{"compound": "rhombohedral Cd4ZnSTe4", "space_group": "R3m", "system": "biaxially strained by -0.5% in the (11-20) plane", "method": "r2SCAN", "energy relative to the unstrained cell [meV/atom]": 0.372, "mean in-plane stress, positive in tension [GPa]": -0.375}
{"compound": "Mo3CP2", "space_group": "R32", "method": "OFR2", "density of states within about 0.4 eV of the Fermi level [states/eV per atom]": 0.439, "energy of mixing from MoP and MoC in the P-6m2 structure [meV/atom]": 175.7}
{"compound": "Sr3V2O8", "space_group": "R-3m", "method": "HSE06", "density [g/cm³]": 4.459, "mean distance to the nearest neighbour [Å]": 1.873, "lattice constant a [Å]": 5.635, "lattice constant c [Å]": 20.02, "mean distance from Sr to its 6 nearest neighbours [Å]": 2.646, "experimental value": "a = 5.62, c = 20.113 Å (powder, 295 K, X-ray diffraction)"}
{"compound": "monoclinic KLi2SbSe3S", "space_group": "Cm", "method": "r2SCAN", "formation energy [eV/atom]": -0.98}